DFT results

Calculations on MoNbSe2Te2 in P3m1, #156 with r2SCAN+rVV10 yield a spin polarisation of the electronic states near the Fermi level of -49.24 % and a maximum atom-resolved spin moment of 0.552 Bohr magnetons. Calculations on Pd7Co in Fm-3m, #225 with PBEsol yield a spin polarisation of the electronic states near the Fermi level of -45.55 %, a GH of 70.58 GPa, a polycrystalline Young's modulus (Hill) of 189.9 GPa, a C11 of 260.6 GPa, a C12 of 176.7 GPa and a C44 of 99.99 GPa. Calculations on CuAuNi2 in C2/m, #12 with HISS yield a spin polarisation of the electronic states near the Fermi level of -9.49 % and a maximum atom-resolved spin moment of 1.003 Bohr magnetons. Calculations on Bi3AuFe in P21/m, #11 with PBEsol yield a spin polarisation of the electronic states near the Fermi level of -20.57 %, a GH of 21.13 GPa, a polycrystalline Young's modulus (Hill) of 57.07 GPa, a maximum atom-resolved spin moment of 1.987 Bohr magnetons, a Poisson's ratio (Hill) of 0.350 and a vL (polycrystal) of 2.752 km s⁻¹. With LDA (VWN), we obtain for manganese diantimonide in I4/mcm, #140 (remark: doubtful) a spin polarisation of the electronic states near the Fermi level of 8.99 %. With PBEsol, we obtain for Ti4WCo5 in P4/mmm (remark: doubtful) a spin polarisation of the electronic states near the Fermi level of -4.47 %. With r2SCAN, we obtain for NiPdAg3 in P2/m, #10 (remark: doubtful) a spin polarisation of the electronic states near the Fermi level of -45.75 %. With r2SCAN, we obtain for SnCoMn2 in F-43m, #216 (remark: doubtful: the run may have ended in a false, metastable or unconverged electronic or spin state) a spin polarisation of the electronic states near the Fermi level of 44.62 % and a maximum atom-resolved spin moment of 3.921 Bohr magnetons. Calculations on γ′-Ni3Al in Pm-3m with WC (remark: doubtful: the smearing may have much effect on the result) yield a spin polarisation of the electronic states near the Fermi level of -33.05 % and a maximum atom-resolved spin moment of 0.234 Bohr magnetons. In the lab, it shows an ordered moment of 0.075 μB (cubic Cu3Au type (L1_2), for Ni, magnetisation). With PBEsol, we obtain for Mn3Ir3CrV in P-6m2, #187 ([11-20] axis strained by +2%, remaining dimensions unchanged) (remark: doubtful) a spin polarisation of the electronic states near the Fermi level of -3.76 % and a maximum atom-resolved spin moment of 1.368 Bohr magnetons. With PBEsol, we obtain for manganese aluminum in P4/mmm, #123 (15 GPa) a spin polarisation of the electronic states near the Fermi level of -83.33 % and a maximum atom-resolved spin moment of 1.749 Bohr magnetons. As measured, MnAl (τ, P4/mmm) at ambient pressure has an ordered moment of 1.94 μB (for Mn). With PBEsol, we obtain for Au2CrO2 in P-3m1 (-1% biaxial strain in the (0001) plane) a spin polarisation of the electronic states near the Fermi level of 84.14 %, a maximum atom-resolved spin moment of 2.248 Bohr magnetons, a strain energy Es of 2.471 meV/atom and an average in-plane stress (tensile positive) of -3.027 GPa. With r2SCAN, we obtain for Co2CaO6 in P-31m, #162 (+0.75% strain applied along the [11-20] axis) a spin polarisation of the electronic states near the Fermi level of -100 %, a maximum atom-resolved spin moment of 1.088 Bohr magnetons and an applied uniaxial stress (σ > 0 for tension) of 1.069 GPa. With PBEsol, we obtain for Co8Si3Ge in Pm-3m (remark: doubtful) a spin polarisation of the electronic states near the Fermi level of -18.24 % and a maximum atom-resolved spin moment of 0.197 Bohr magnetons. Calculations on CaFeO3 in Pm-3m (on the lattice of BaFeO3) with r2SCAN (remark: doubtful) yield a spin polarisation of the electronic states near the Fermi level of 65.52 %. Calculations on Cu2PdCoN in P4/mmm, #123 (ε_biax = -4.5% in the (001) plane, all other strains zero) with PBEsol yield a spin polarisation of the electronic states near the Fermi level of -52.66 %, a maximum atom-resolved spin moment of 1.118 Bohr magnetons and an average in-plane stress (tensile positive) of -26.33 GPa. Calculations on SnRuBa2O6 in P4/mmm, #123 with HSE06 (remark: doubtful) yield a spin polarisation of the electronic states near the Fermi level of -98.96 %, a GH of 90.36 GPa, a polycrystalline Young's modulus (Hill) of 231.0 GPa, a C11 of 326.1 GPa, a C12 of 111.2 GPa and a C13 of 101.3 GPa. Calculations on Sc3CoIn2 in P4/mmm (+1.2% biaxial strain in the (110) plane) with r2SCAN (remark: doubtful) yield a spin polarisation of the electronic states near the Fermi level of 8.15 %. With LDA, we obtain for Ca2HfVN4 in P2/m (on the lattice of Ca2HfTaN4) a spin polarisation of the electronic states near the Fermi level of 33.06 % and a maximum atom-resolved spin moment of 0.329 Bohr magnetons. With r2SCAN, we obtain for Sc4HfTiIn6 in I4/mmm a spin polarisation of the electronic states near the Fermi level of 16.84 % and a maximum atom-resolved spin moment of 0.934 Bohr magnetons. Calculations on FeVSb in P63/mmc, #194 (-3% strain applied along the [1-100] axis) with PBEsol (remark: doubtful) yield a spin polarisation of the electronic states near the Fermi level of 6.50 % and a maximum atom-resolved spin moment of 0.212 Bohr magnetons. With r2SCAN, we obtain for Cr2TiCN2 in P3m1, #156 a spin polarisation of the electronic states near the Fermi level of -46.32 % and a maximum atom-resolved spin moment of 0.333 Bohr magnetons. With HSE06, we obtain for Mn2FePd in Pmm2 (at 4 GPa) a spin polarisation of the electronic states near the Fermi level of 1.84 % and a maximum atom-resolved spin moment of 4.210 Bohr magnetons. With M06-SX, we obtain for EuAuGe in P-6m2 a spin polarisation of the electronic states near the Fermi level of 8.99 % and a maximum atom-resolved spin moment of 6.763 Bohr magnetons. With HSEsol, we obtain for Pt10WMn in C2/m, #12 (remark: not the ground state) a spin polarisation of the electronic states near the Fermi level of -9.60 % and a maximum atom-resolved spin moment of 4.360 Bohr magnetons. With WC, we obtain for CoTiGe in P-62m, #189 a spin polarisation of the electronic states near the Fermi level of 7.19 % and a maximum atom-resolved spin moment of 0.153 Bohr magnetons. With LDA, we obtain for CeAu2Mg in Fm-3m a spin polarisation of the electronic states near the Fermi level of 46.99 % and a maximum atom-resolved spin moment of 0.409 Bohr magnetons. Calculations on NbFeF6 in Fm-3m, #225 ((001)-plane biaxial strain: +0.5%) with r2SCAN yield a spin polarisation of the electronic states near the Fermi level of -100 %. Calculations on Pt8Ru3Fe in C2/m, #12 with AM05 (remark: not the ground state) yield a spin polarisation of the electronic states near the Fermi level of 2.94 % and a maximum atom-resolved spin moment of 3.040 Bohr magnetons. With WC, we obtain for AlAu2Ce in Fm-3m, #225 a spin polarisation of the electronic states near the Fermi level of 33.15 % and a maximum atom-resolved spin moment of 0.361 Bohr magnetons. With r2SCAN, we obtain for Cr10WRe in C2/m, #12 (remark: doubtful) a spin polarisation of the electronic states near the Fermi level of 10.77 %, a highest zone-center phonon frequency of the computed cell of 309.9 1/cm, a maximum atom-resolved spin moment of 2.468 Bohr magnetons and a mixing enthalpy with respect to Cmmm WCr5 and Cmmm ReCr5 of -3.554 meV/atom. With LDA, we obtain for AlNbMn in P63/mmc, #194 (constrained to the TiNbAl lattice) a spin polarisation of the electronic states near the Fermi level of -16.13 % and a maximum atom-resolved spin moment of 2.596 Bohr magnetons.